1. K1 O6 Sn2 Y1 [Fm-3m]: MACE-MPA-0 (machine-learned potential) shear modulus (VRH average) 87.62 GPa, E_Hill 219.9 GPa, energy relative to the Amm2 phase 168.6 meV per atom, Poisson's ratio (Voigt–Reuss–Hill average) 0.255, vL (polycrystal) 6.844 km s⁻¹, transverse acoustic velocity vT in polycrystalline form 3.925 km s⁻¹
2. Ga1 Sb1: PET-OMAD-S (machine-learned potential) shear modulus (VRH average) 26.31 GPa, E_Hill 66.75 GPa, single-crystal elastic constant C11 71.02 GPa, single-crystal elastic constant C12 36.55 GPa, single-crystal elastic constant C44 34.95 GPa, Poisson's ratio (Voigt–Reuss–Hill average) 0.268; vs observed: shear modulus 35.4 GPa (zincblende, isotropic polycrystal average), Young's modulus 88 GPa (zincblende, isotropic polycrystal average), C11 88.4 GPa (at 298 K, from ultrasonic wave velocities), C12 40.4 GPa (cubic, 298 K), C44 43.2 GPa (zinc blende, 300 K), Poisson's ratio 0.248 (isotropic average of measured elastic constants)
3. Co3 Fe1 [Pm-3m]: PET-OMat-S (machine-learned potential) shear modulus (VRH average) 76.09 GPa, E_Hill 200.4 GPa, single-crystal elastic constant C11 234.8 GPa, single-crystal elastic constant C12 156.7 GPa, single-crystal elastic constant C44 118.7 GPa, Poisson's ratio (Voigt–Reuss–Hill average) 0.317
4. In1 O6 Sb1 Sr2 [P4/mmm]: PBE+D3(BJ) shear modulus (VRH average) 55.98 GPa, E_Hill 146.1 GPa, single-crystal elastic constant C11 265.1 GPa, single-crystal elastic constant C12 65.41 GPa, single-crystal elastic constant C13 56.84 GPa, single-crystal elastic constant C33 239.3 GPa
5. Ga1 N2 Sc1 [P4/mmm]: DFT-PBEsol shear modulus (VRH average) 142.6 GPa, E_Hill 348.1 GPa, single-crystal elastic constant C11 430.7 GPa, single-crystal elastic constant C12 69.11 GPa, single-crystal elastic constant C13 132.5 GPa, single-crystal elastic constant C33 342.0 GPa
6. Mo2 Nb1 W1 [Fm-3m]: DFT-PBEsol shear modulus (VRH average) 119.4 GPa, E_Hill 311.8 GPa, single-crystal elastic constant C11 478.7 GPa, single-crystal elastic constant C12 162.6 GPa, single-crystal elastic constant C44 98.79 GPa, Poisson's ratio (Voigt–Reuss–Hill average) 0.306
7. Cd6 S5 Se1 [P3m1]: Stillinger-Weber (force field) shear modulus (VRH average) 39.60 GPa, E_Hill 97.31 GPa, single-crystal elastic constant C11 114.6 GPa, single-crystal elastic constant C12 34.52 GPa, single-crystal elastic constant C13 30.09 GPa, single-crystal elastic constant C33 119.1 GPa
8. Hg2 S1 Se1 [P3m1]: DFT-PBEsol shear modulus (VRH average) 14.62 GPa, E_Hill 40.26 GPa, single-crystal elastic constant C11 75.20 GPa, single-crystal elastic constant C12 47.91 GPa, single-crystal elastic constant C13 39.69 GPa, single-crystal elastic constant C33 87.76 GPa
9. Ba1 Bi1 La1 [I4/mmm]: MACE-MPA-0 (machine-learned potential) shear modulus (VRH average) 15.11 GPa, E_Hill 38.06 GPa, single-crystal elastic constant C11 41.33 GPa, single-crystal elastic constant C12 16.88 GPa, single-crystal elastic constant C13 17.19 GPa, single-crystal elastic constant C33 53.39 GPa
10. Li1 Na1 Nb1 O6 Ta1 [R3]: MACE-MPA-0+D3(BJ) (machine-learned potential) shear modulus (VRH average) 66.46 GPa, E_Hill 167.3 GPa, single-crystal elastic constant C11 209.9 GPa, single-crystal elastic constant C12 62.58 GPa, single-crystal elastic constant C13 71.86 GPa, single-crystal elastic constant C33 207.9 GPa
11. Ca1 O6 Sr1 Zr2 [P4/mmm]: rigid-ion Morse (force field) shear modulus (VRH average) 98.66 GPa, E_Hill 251.0 GPa, single-crystal elastic constant C11 415.0 GPa, single-crystal elastic constant C12 68.61 GPa, single-crystal elastic constant C13 67.57 GPa, single-crystal elastic constant C33 415.6 GPa
12. Ge1 S3 Se1 Sn1 [P1]: DFT (LDA) shear modulus (VRH average) 13.81 GPa, E_Hill 34.67 GPa, Poisson's ratio (Voigt–Reuss–Hill average) 0.256, vL (polycrystal) 3.182 km s⁻¹, transverse acoustic velocity vT in polycrystalline form 1.823 km s⁻¹
13. Au1 Ga1 O4 Sr2 [P4/mmm]: SevenNet-0 (machine-learned potential) shear modulus (VRH average) 46.43 GPa, E_Hill 120.7 GPa, single-crystal elastic constant C11 215.0 GPa, single-crystal elastic constant C12 143.6 GPa, single-crystal elastic constant C13 42.57 GPa, single-crystal elastic constant C33 114.3 GPa
14. cubic BaSnO3 [Pm-3m]: CHGNet 0.3.0 (machine-learned potential) shear modulus (VRH average) 53.77 GPa, E_Hill 140.2 GPa, single-crystal elastic constant C11 209.4 GPa, single-crystal elastic constant C12 74.24 GPa, single-crystal elastic constant C44 46.13 GPa, Poisson's ratio (Voigt–Reuss–Hill average) 0.304; vs observed: shear modulus 99.9 GPa (ceramic, 298 K, 95% dense), Young's modulus 244 GPa (cubic, ceramic, 298 K, about 95% dense), Poisson's ratio 0.22 (cubic, ceramic)
15. Ga1 In1 S2 [P-6m2]: PET-OMAD-S+D3(BJ) (machine-learned potential) shear modulus (VRH average) 17.51 GPa, E_Hill 45.61 GPa, single-crystal elastic constant C11 91.23 GPa, single-crystal elastic constant C12 33.15 GPa, single-crystal elastic constant C13 16.57 GPa, single-crystal elastic constant C33 51.43 GPa
16. Ba2 O6 Sn1 Zr1 [P4/mmm]: SevenNet-0 (machine-learned potential) shear modulus (VRH average) 85.18 GPa, E_Hill 213.7 GPa, Poisson's ratio (Voigt–Reuss–Hill average) 0.255, vL (polycrystal) 6.356 km s⁻¹, transverse acoustic velocity vT in polycrystalline form 3.647 km s⁻¹, ΘD (elastic) 488.4 K
17. Al1 Ga1 In2 N4 [P3m1]: SevenNet-l3i5 (machine-learned potential) shear modulus (VRH average) 66.68 GPa, E_Hill 173.4 GPa, single-crystal elastic constant C11 238.3 GPa, single-crystal elastic constant C12 108.5 GPa, single-crystal elastic constant C13 82.89 GPa, single-crystal elastic constant C33 279.5 GPa
18. Br2 Mg1 [R-3m]: PBE+D3(BJ) shear modulus (VRH average) 11.27 GPa, E_Hill 28.40 GPa, single-crystal elastic constant C11 60.72 GPa, single-crystal elastic constant C12 16.21 GPa, single-crystal elastic constant C13 6.52 GPa
19. Al2 N1 P1 [P3m1]: DFT-PBEsol shear modulus (VRH average) 45.04 GPa, E_Hill 119.7 GPa, single-crystal elastic constant C11 163.2 GPa, single-crystal elastic constant C12 103.0 GPa, single-crystal elastic constant C13 67.49 GPa, single-crystal elastic constant C33 255.3 GPa
20. Cl1 Fe2 N1 [P3m1]: PET-OMat-S (machine-learned potential) shear modulus (VRH average) 34.09 GPa, E_Hill 87.79 GPa, single-crystal elastic constant C11 151.2 GPa, single-crystal elastic constant C12 90.81 GPa, single-crystal elastic constant C13 23.75 GPa, single-crystal elastic constant C33 90.52 GPa
21. Be2 Bi1 I1 [P3m1]: PET-OMat-S+D3(BJ) (machine-learned potential) shear modulus (VRH average) 14.50 GPa, E_Hill 36.37 GPa, single-crystal elastic constant C11 65.52 GPa, single-crystal elastic constant C12 43.85 GPa, single-crystal elastic constant C13 0.33 GPa, single-crystal elastic constant C33 33.91 GPa
22. marcasite-type RuP2 [Pnnm]: DFT (LDA) shear modulus (VRH average) 148.9 GPa, E_Hill 360.6 GPa, Poisson's ratio (Voigt–Reuss–Hill average) 0.211, vL (polycrystal) 8.006 km s⁻¹, transverse acoustic velocity vT in polycrystalline form 4.843 km s⁻¹
23. MgCl2 [Pnnm]: DFT-PBEsol shear modulus (VRH average) 22.02 GPa, E_Hill 55.02 GPa, Poisson's ratio (Voigt–Reuss–Hill average) 0.250, vL (polycrystal) 5.175 km s⁻¹, transverse acoustic velocity vT in polycrystalline form 2.989 km s⁻¹
24. Al3 Ga1 N6 Sc2 [Amm2]: PET-OMAD-S+D3(BJ) (machine-learned potential) shear modulus (VRH average) 176.7 GPa, E_Hill 424.0 GPa, Poisson's ratio (Voigt–Reuss–Hill average) 0.200, vL (polycrystal) 9.892 km s⁻¹, transverse acoustic velocity vT in polycrystalline form 6.059 km s⁻¹, ΘD (elastic) 945.9 K
25. GeSnSTe [P4/mmm]: PET-OMat-S (machine-learned potential) shear modulus (VRH average) 24.69 GPa, E_Hill 64.44 GPa, single-crystal elastic constant C11 85.01 GPa, single-crystal elastic constant C12 59.62 GPa, single-crystal elastic constant C13 15.62 GPa, single-crystal elastic constant C33 143.9 GPa
26. Bi1 O6 Sc3 [R-3], R3 order with 12% unlike pairs: MACE-MPA-0 (machine-learned potential) shear modulus (VRH average) 52.72 GPa, E_Hill 140.2 GPa, Γ-point frequency of the computational cell's topmost phonon branch 640.0 cm⁻¹, energy per atom referenced to the R3-ordered phase with 50% unlike pairs 12.44 meV per atom, Poisson's ratio (Voigt–Reuss–Hill average) 0.330, vL (polycrystal) 6.105 km s⁻¹
27. Be1 Cd4 Se2 Te4 Zn1 [P3m1]: PET-OMAD-S (machine-learned potential) shear modulus (VRH average) 13.17 GPa, E_Hill 36.06 GPa, single-crystal elastic constant C11 58.94 GPa, single-crystal elastic constant C12 38.95 GPa, single-crystal elastic constant C13 33.12 GPa, single-crystal elastic constant C33 89.36 GPa
28. antiperovskite Cr3GaN [Pm-3m]: SevenNet-0 (machine-learned potential) shear modulus (VRH average) 51.78 GPa, E_Hill 144.2 GPa, single-crystal elastic constant C11 370.9 GPa, single-crystal elastic constant C12 150.6 GPa, single-crystal elastic constant C44 29.54 GPa, Poisson's ratio (Voigt–Reuss–Hill average) 0.393
29. Ga1 Mn6 Sn1 [P-6m2]: PET-OMat-S (machine-learned potential) (remark: not the ground state) shear modulus (VRH average) 48.77 GPa, E_Hill 121.5 GPa, single-crystal elastic constant C11 141.6 GPa, single-crystal elastic constant C12 61.85 GPa, single-crystal elastic constant C13 35.95 GPa, single-crystal elastic constant C33 167.1 GPa
30. HfSnS4 [C2/c]: PET-OMAD-S (machine-learned potential) shear modulus (VRH average) 19.04 GPa, E_Hill 48.86 GPa, Γ-point frequency of the computational cell's topmost phonon branch 374.1 cm⁻¹, relative energy vs. I-4m2 ordering -30.08 meV per atom, Poisson's ratio (Voigt–Reuss–Hill average) 0.283, vL (polycrystal) 3.558 km s⁻¹
31. NaLaAu4O8 [I-4]: MACE-MPA-0+D3(BJ) (machine-learned potential) shear modulus (VRH average) 34.90 GPa, E_Hill 91.70 GPa, single-crystal elastic constant C11 110.9 GPa, single-crystal elastic constant C12 53.58 GPa, single-crystal elastic constant C13 58.12 GPa, single-crystal elastic constant C33 207.0 GPa
32. Ag3 Cl4 Li1 [P-43m]: GFN1-xTB (tight binding) shear modulus (VRH average) 5.12 GPa, E_Hill 14.70 GPa, single-crystal elastic constant C11 41.62 GPa, single-crystal elastic constant C12 35.57 GPa, single-crystal elastic constant C44 7.28 GPa